Computed values

As measured, TiRu (Pm-3m) has a volume of 14.42 Å³/atom (diffraction). When B2 TiRu (space group Pm-3m) is calculated with optB86b-vdW, the average volume per atom is 14.3 Å^3/atom. We ran GGA-PBEsol on ordered Si0.5Ge2.5N4 (space group Pm, monoclinic) ((010)-plane biaxial strain: +0.75%) and found that its average volume per atom is 12.3 Å^3/atom. In the lab, unstrained La2O3 (P-3m1) shows a band gap of 6.0 eV. When hexagonal La2O3 (space group P-3m1) (+1.5% biaxial strain in the (0001) plane) is calculated with PBE+D3(BJ), the calculated energy gap is 3.71 eV. As measured, GeF2 (P212121) has a volume of 16.73 Å³/atom (diffraction). When germanium difluoride (GeF2) (space group Pnma, orthorhombic) is calculated with PBE+D3(BJ), the average volume per atom is 16.4 Å^3/atom. We ran HSEsol on macedonite (lead titanate) and found that its calculated energy gap is 2.84 eV. When Ni2Cu3 (space group C2/m, monoclinic) ((001)-plane biaxial strain: -1%) is calculated with EAM (force field), the average volume per atom is 11.5 Å^3/atom. We ran PBE+U on Eu2Zr2Si3Sb5 (space group P-4m2, tetragonal) and found that its net magnetic moment μ is 1.21 μB per atom. When InGa3N3As (space group Amm2, orthorhombic) is calculated with MACE-MPA-0 (machine-learned potential), the shear modulus (VRH average) is 37.02 GPa, the isotropic Young's modulus in the Voigt–Reuss–Hill (VRH) scheme is 97.75 GPa, the Poisson's ratio (Hill) is 0.320, the empirical Vickers hardness estimate is 5.590 GPa, the isotropic aggregate VP is 4.834 km s⁻¹ and the polycrystalline shear wave velocity is 2.486 km s⁻¹. We ran PET-OMAD-S (machine-learned potential) on CaSn2AsBi (space group P3m1, trigonal) and found that its second-order elastic constant C11 is 50.31 GPa, its second-order elastic constant C12 is 62.18 GPa, its second-order elastic constant C13 is 23.24 GPa, its second-order elastic constant C33 is 62.75 GPa and its second-order elastic constant C44 is 12.07 GPa. We ran SevenNet-l3i5 (machine-learned potential) on a sheet of MoS2 (-1.6% uniaxial strain in its plane, at right angles to a shortest lattice vector) and found that its strain energy Es is 2.185 meV/atom and its σ2D (uniaxial, tensile positive) is -1.492 N/m. We ran GGA-PBE on marcasite-type ruthenium diarsenide (remark: without LO-TO splitting) and found that its highest-frequency Γ mode without LO–TO splitting is 292 cm⁻¹. When H4NF (space group P63mc) is calculated with r²SCAN (remark: doubtful), the orientationally averaged effective hole mass (harmonic average) is 6.815 m_0. When GeSi3C3Sn (space group C2, monoclinic) ((001)-plane biaxial strain: +4.5%) is calculated with PET-OMAD-S (machine-learned potential), the strain energy Es is 44.75 meV/atom and the average of the two in-plane principal stresses (tension taken as positive) is 10.91 GPa. We ran PET-OMat-S (machine-learned potential) on L11 NiCu (space group R-3m, rhombohedral) ([0001] axis strained by +3%, remaining dimensions unchanged) and found that its strain energy Es is 9.429 meV/atom and its applied uniaxial stress (σ > 0 for tension) is 8.698 GPa. As measured, unstrained ZrO2 (P21/c) has a volume of 11.73 Å³/atom (298 K, diffraction). When anatase-type zirconia ((110)-plane biaxial strain: -3%) is calculated with rigid-ion Morse (force field), the average volume per atom is 13.8 Å^3/atom. We ran SevenNet-l3i5+D3(BJ) (machine-learned potential) on ordered AlAs0.75Sb0.25 (space group Cm, monoclinic) ((010)-plane biaxial strain: -0.5%) and found that its strain energy Es is 0.454 meV/atom and its average of the two in-plane principal stresses (tension taken as positive) is -0.584 GPa.